Within PBE, B2 ScRu (Pm-3m, no. 221) is found to have a density of electronic states g(E) within roughly 0.2 eV on either side of the Fermi level of 0.875 states/eV per atom and a Fermi velocity averaged over the Fermi surface of 5.403 10⁵ m/s.
Within rSCAN, TiMoGe2 (P-6m2, no. 187) (under biaxial strain of +0.8% in the (0001) plane) is found to have a density of electronic states g(E) within roughly 0.2 eV on either side of the Fermi level of 0.603 states/eV per atom and a Fermi velocity averaged over the Fermi surface of 3.742 10⁵ m/s.
HfZr3Si4 (Pmm2, no. 25) (constrained to the HfTi3Si4 lattice) was studied in PBE, where its density of electronic states g(E) within roughly 0.2 eV on either side of the Fermi level equals 0.397 states/eV per atom.
Zr2Ti3N5 (C2/m, no. 12) (+3% [001] uniaxial strain) was studied in r2SCAN, where its density of electronic states g(E) within roughly 0.2 eV on either side of the Fermi level equals 0.405 states/eV per atom, its strain energy equals 10.48 meV atom⁻¹ and its uniaxial stress (tension positive) equals 10.94 GPa.
Within PBEsol, Co2Ni3Cu3 (P4mm) (+1% biaxial strain in the (110) plane) (remark: doubtful) is found to have a density of electronic states g(E) within roughly 0.2 eV on either side of the Fermi level of 1.065 states/eV per atom, a maximum atom-resolved spin moment of 1.597 Bohr magnetons and a strain energy of 1.222 meV atom⁻¹.
Within PBEsol, HfZrV2Si4 (Pm, no. 6) is found to have a density of electronic states g(E) within roughly 0.2 eV on either side of the Fermi level of 0.659 states/eV per atom.
FeO (Fm-3m, no. 225) (under biaxial strain of +1.6% in the (111) plane) was studied in LDA, where its density of electronic states g(E) within roughly 0.2 eV on either side of the Fermi level equals 0.588 states/eV per atom, its Fermi velocity averaged over the Fermi surface equals 3.226 10⁵ m/s, its electron spin polarization in an energy window around EF equals -98.15 %, its maximum atom-resolved spin moment equals 3.678 Bohr magnetons, its strain energy equals 2.805 meV atom⁻¹ and its mean in-plane normal stress in the tension-positive convention equals 2.970 GPa. Experimentally, FeO (Fm-3m) has an ordered moment of 4.03 μB (for Fe, for the composition Fe₀.₉₉O, at 8 K, by neutron diffraction, on a powder).
Within PW91, SnSi2 (I4/mmm, no. 139) is found to have a density of electronic states g(E) within roughly 0.2 eV on either side of the Fermi level of 0.485 states/eV per atom, a Fermi velocity averaged over the Fermi surface of 11.67 10⁵ m/s and an energy relative to the P-3m1 phase of 216.6 meV atom⁻¹.